Calculated properties

Q: What does PBE+D3(BJ) give for a two-dimensional crystal of Sb₂STe₂ (remark: doubtful)?
A: The electron affinity is 4.84 eV.

Task: estimate the HSE06@PBE result for GaAlO₃ (space group R3̄c) (lattice fixed to that of InAlO₃).
Answer: computed band gap 3.67 eV
When GaAlO3 (alloy, R-3c) is measured, the band gap is 6.45 eV (film, XPS energy-loss onset).